Computed values

Crystal & Symmetry & System & Functional & V/N [Å3/atom] & experiment \\
\hline
W5TiN6 & P3m1 & - & hybrid DFT (HSE06) & 11.6 & - \\
Cu3Au-type PdCu3 & - & - & DFT (r2SCAN) & 12.4 & volume = 12.56 Å³/atom (diffraction) \\
YScAlN3 & C2/m & - & DFT (PBEsol) & 11.3 & - \\
TaAlSi & Fdd2 & - & r2SCAN+SOC & 15.3 & - \\
Y3LuB4 & Cm & (001) biaxial strain, ε = -0.8% & DFT (r2SCAN) & 17.8 & - \\
β-Nb2C & - & - & AM05 & 13.7 & - \\
TiPt2Ni & I-4m2 & - & DFT-LDA & 13.5 & - \\
KCuCl2 & I-42d & (001) biaxial strain, ε = +0.75% & r2SCAN+D4 & 23.6 & - \\
La2Ag2Al & Immm & - & DFT-LDA & 24.1 & - \\
MgThBr6 & P-31m & - & rVV10 & 34.0 & - \\
polar orthorhombic ZrO2 & - & - & DFT (r2SCAN) & 11.4 & volume = 11.28 Å³/atom (diffraction) \\
K3H2Cl & P-3m1 & - & DFT (r2SCAN) & 25.8 & - \\